Simulation summary

When Mg3Zn3S4Se2 (R3) (1 + 1 superlattice) is calculated with PW91 (remark: doubtful: it includes the strain energy of another functional's geometry), the formation energy per atom is -1.1 eV per atom.
When Au1 Cu1 Sn2 (Pmma, No. 51) is calculated with DFT (PBE), the lattice parameter along the a axis is 5.446 Å, the cell length b is 4.223 Å, the c-axis length is 7.546 Å, the density ρ is 9.529 g/cm^3, the ⟨d_NN⟩ is 2.722 Å and the mean nearest-neighbour (NN) distance of gold for a coordination number of 8 is 2.868 Å.
We ran DFT (PBE) on Lu1 O3 Y1 (P3m1, No. 156) (3 + 3 superlattice) and found that its orientationally averaged effective hole mass (harmonic average) is 0.876 mₑ.
We ran PET-OMat-S (machine-learned potential) on Co1 Rh1 (P4/nmm, No. 129) (4 + 4 superlattice) and found that its formation energy per atom is 0.0 eV per atom.
When Ge1 O4 Zr1 (Pc, No. 7) is calculated with r2SCAN meta-GGA (remark: doubtful), the conduction-band effective mass is 0.96 mₑ.
When a sheet of InGaSe2 (two layers, turned 180°, Se over a hollow) is calculated with PBE+D3(BJ)+SOC, the theoretical energy gap is 0.9 eV.
When a 2D slab of Br1 P1 Zn2 is calculated with PBE+D3(BJ), the lattice parameter along the a axis is 3.980 Å, the ⟨d_NN⟩ is 2.366 Å and the vertical height h between the lowest and highest atoms is 3.632 Å.
We ran DFT (PBEsol) on SiGeN2O (Cm) (1 + 1 superlattice) and found that its conduction-band effective mass is 0.55 mₑ.
When Li1 Na1 Nb2 O6 (R3, No. 146) is calculated with DFT (PBE), the volume is 12 A^3/atom.
When Hf1 N2 W1 (P-6m2, No. 187) is calculated with DFT (PBEsol), the electronic DOS in a window of about ±0.4 eV centered on the Fermi energy is 0.195 states/eV per atom.
When N2 Ti1 Zr1 (P-6m2, No. 187) is calculated with DFT (PBE), the density ρ is 6.379 g/cm^3, the ⟨d_NN⟩ is 2.198 Å, the lattice parameter along the a axis is 3.076 Å, the c-axis length is 5.307 Å and the mean nearest-neighbour (NN) distance of titanium for a coordination number of 6 is 2.178 Å.
We ran r2SCAN meta-GGA on Al1 C1 Ga1 O1 (R3m, No. 160) (4 + 4 superlattice) (remark: doubtful: it includes the strain energy of another functional's geometry) and found that its formation energy per atom is -0.9 eV per atom.
We ran r2SCAN meta-GGA on rhombohedral LaAlO3 (R-3c) (remark: doubtful) and found that its orientationally averaged effective hole mass (harmonic average) is 1.699 mₑ.
When F1 N1 Sr1 Zn1 (P4/nmm, No. 129) is calculated with HSE06@PBE, the theoretical energy gap is 2.3 eV.
When sodium tantalum oxide (Amm2, No. 38) is calculated with DFT (PBEsol), the formation energy per atom is -2.7 eV per atom. In the lab, NaTaO3 (orthorhombic perovskite, Pnma) shows a formation enthalpy of -1378 kJ/mol, or -2.856 eV/atom (powder, 298 K, oxide melt solution calorimetry with thermochemical cycle).
We ran DFT-LDA on a 2D slab of molybdenum(IV) telluride (two layers, turned 180°, Te over Mo) and found that its theoretical min. direct gap is 1.108 eV.
When Ag1 Al1 (Pmma, No. 51) (3 + 3 superlattice) is calculated with WC, the volume is 17 A^3/atom. As measured, Ag1 Al1 (R-3m) has a volume of 17.18 Å³/atom (diffraction).
We ran DFT-LDA on a 2D slab of Bi1 Sb1 Se3 and found that its ionization energy is 5.9 eV.
When Al3 As1 P1 Sb1 (Pmm2, No. 25) (2 + 2 superlattice) is calculated with DFT (PBEsol), the density ρ is 3.574 g/cm^3, the ⟨d_NN⟩ is 2.437 Å, the lattice parameter along the a axis is 4.084 Å, the cell length b is 12.23 Å, the c-axis length is 11.48 Å and the mean nearest-neighbour (NN) distance of arsenic for a coordination number of 4 is 2.481 Å.
When a 2D slab of Hf1 Se1 Te1 (two layers, turned 180°, Te over Te) is calculated with PBE+D3(BJ), the theoretical energy gap is 0.0 eV.
We ran DFT (PBE) on Ga2 N1 P1 V4 (P-3m1, No. 164) (1 + 1 superlattice) and found that its volume is 13 A^3/atom.
When a 2D slab of niobium disulphide (two layers, turned 180°, S over S) is calculated with PBE+D2, the work function is 5.4 eV.
We ran PET-OMat-S (machine-learned potential) on CaMg2Sb2 (P-3m1) and found that its volume is 29 A^3/atom. In the lab, it shows a volume of 28.51 Å³/atom (diffraction).
We ran DFT-LDA on a sheet of VS2 (two layers, turned 180°, S over S) (remark: doubtful) and found that its work function is 6.3 eV.